Computed values

Crystal & Symmetry & Case & Theory & Remark & V/N [Å3/atom] & lab value \\
\hline
Cu$_5$Hf & F-43m, no. 216 & external pressure of 10 GPa & PBE & - & 12.8 & - \\
MnLiAs & P4/nmm, no. 129 & -1% [110] uniaxial strain & PBEsol & - & 14.2 & - \\
α-Ti & - & +1.6% isotropic strain within the (0001) plane & PBE & - & 17.6 & unstrained Ti (P63/mmc): volume 17.64 Å³/atom (diffraction) \\
Bi$_2$SeTe$_2$ & R-3m, no. 166 & - & LDA & - & 31.3 & - \\
Ni$_2$Pd$_3$VSiGe$_2$ & Pm, no. 6 & - & SevenNet-0 (machine-learned potential) & doubtful: it relaxed to a cell whose proportions differ from the given one's by over 8% & 13.8 & - \\
Hf$_2$TiKO$_6$ & Amm2, no. 38 & - & SevenNet-0 (machine-learned potential) & - & 13.9 & - \\
Ga$_2$AsBi & P-4m2, no. 115 & -2.25% isotropic strain within the (110) plane & PBE+D3(BJ) & - & 26.7 & - \\
Ni$_9$Mo$_2$Ti & R3m, no. 160 & -1% [0001] uniaxial strain & PBEsol & - & 11.4 & - \\
ordered PbSe$_{0.25}$S$_{0.75}$ & Pm-3m, no. 221 & - & PBEsol & - & 26.5 & - \\
Ag & Fm-3m & - & r²SCAN+D3(BJ) & - & 16.9 & volume 17.05 Å³/atom (293 K, diffraction) \\
ordered Sr$_{0.5}$Ca$_{0.5}$Zr$_{0.5}$Ti$_{0.5}$O$_3$ & I-4, no. 82 & -2% [100] uniaxial strain & LDA & - & 11.9 & - \\
NiSr$_2$TeO$_6$ & I4/m, no. 87 & - & PBEsol & not the ground state & 12.2 & NiSr2TeO6 (C2/m): volume 12.34 Å³/atom (diffraction) \\